{"compound": "LiMnFe2O4", "space_group": "P-1", "method": "r²SCAN+U", "calculated band gap [eV]": 0.64}
{"compound": "SrN2", "space_group": "I4/mmm", "method": "r²SCAN+rVV10", "ρ_calc [g/cm3]": 4.21, "energy relative to competing phases [meV atom⁻¹]": -203, "cohesive energy (E_coh) [eV atom⁻¹]": 4.58}
{"compound": "K2TcH9", "space_group": "R32", "method": "r2SCAN meta-GGA", "ρ_calc [g/cm3]": 1.79, "energy relative to competing phases [meV atom⁻¹]": 20, "cohesive energy (E_coh) [eV atom⁻¹]": 2.68}
{"compound": "YCo4B4", "space_group": "P42/nmc", "system": "no spin", "method": "r2SCAN meta-GGA", "heat of formation [eV atom⁻¹]": -0.41}
{"compound": "Tl2PbF4", "space_group": "P4/nmm", "method": "r²SCAN+rVV10", "calculated band gap [eV]": 3.36}
{"compound": "bunsenite (NiO)", "method": "GGA-PBE", "calculated direct band gap [eV]": 1.11, "measured": "NiO (R-3m): band gap = 4.0 eV (powder, O K-edge x-ray emission and absorption)"}
{"compound": "NaUOsO6", "space_group": "Pc", "method": "r²SCAN+U", "heat of formation [eV atom⁻¹]": -2.22}
{"compound": "CuNiGa4S8", "space_group": "C2", "method": "r2SCAN meta-GGA", "volume per atom [Å³ per atom]": 20.2}
{"compound": "SrAlSbTe4", "space_group": "P2/c", "method": "r2SCAN meta-GGA", "volume per atom [Å³ per atom]": 36.4}
{"compound": "K2CrCl4", "space_group": "P21/c", "method": "r²SCAN+rVV10", "ρ_calc [g/cm3]": 2.40, "energy relative to competing phases [meV atom⁻¹]": 13, "cohesive energy (E_coh) [eV atom⁻¹]": 3.49}
{"compound": "Cs3GaPb4", "space_group": "Cmc21", "method": "r2SCAN meta-GGA", "total magnetic moment per atom [μB per atom]": 0.00}
{"compound": "FeTlAs", "space_group": "P-1", "method": "r2SCAN meta-GGA", "ρ_calc [g/cm3]": 8.16, "energy relative to competing phases [meV atom⁻¹]": -6, "cohesive energy (E_coh) [eV atom⁻¹]": 3.28}
{"compound": "Ba2CuPdO4", "space_group": "P21/m", "method": "r²SCAN+rVV10", "maximum local magnetic moment [Bohr magnetons]": 0.48, "saturation magnetization [T]": 0.00, "E(lowest non-FM order) − E(FM) [meV per magnetic atom]": -72}
{"compound": "K2MnS2", "space_group": "Ibam", "method": "r²SCAN+rVV10", "heat of formation [eV atom⁻¹]": -1.35}
{"compound": "ordered Ta2.5Nb0.5S2", "space_group": "Aem2", "method": "r²SCAN+rVV10", "calculated band gap [eV]": 0.00}
{"compound": "Ce3Cu3Ge2Si", "space_group": "P-62m", "method": "r2SCAN meta-GGA", "heat of formation [eV atom⁻¹]": -0.65}
{"compound": "AgBi2O2I3", "space_group": "C2221", "method": "r²SCAN+rVV10", "volume per atom [Å³ per atom]": 26.4}
{"compound": "AlB2-type BeB2", "method": "GGA-PBE", "volume per atom [Å³ per atom]": 7.1}
{"compound": "PNH2I4", "space_group": "P1", "method": "optB86b-vdW", "volume per atom [Å³ per atom]": 26.9}
{"compound": "Ba2Sr3Cl9", "space_group": "Pmmn", "method": "r²SCAN+rVV10", "volume per atom [Å³ per atom]": 27.8}
{"compound": "natisite-type Na2TiGeO5", "method": "r2SCAN meta-GGA", "ρ_calc [g/cm3]": 3.61, "energy relative to competing phases [meV atom⁻¹]": -18, "cohesive energy (E_coh) [eV atom⁻¹]": 5.21, "measured": "density = 3.56 g/cm³ (single crystal, X-ray density, X-ray diffraction)"}
{"compound": "MoGeSi", "space_group": "P4/nmm", "method": "r2SCAN meta-GGA", "bulk elastic modulus [GPa]": 194}
{"compound": "MnCl", "space_group": "C2/m", "method": "r2SCAN meta-GGA", "heat of formation [eV atom⁻¹]": -0.97}
{"compound": "Y2Pt3Si", "space_group": "P21/m", "method": "r2SCAN meta-GGA", "volume per atom [Å³ per atom]": 19.2}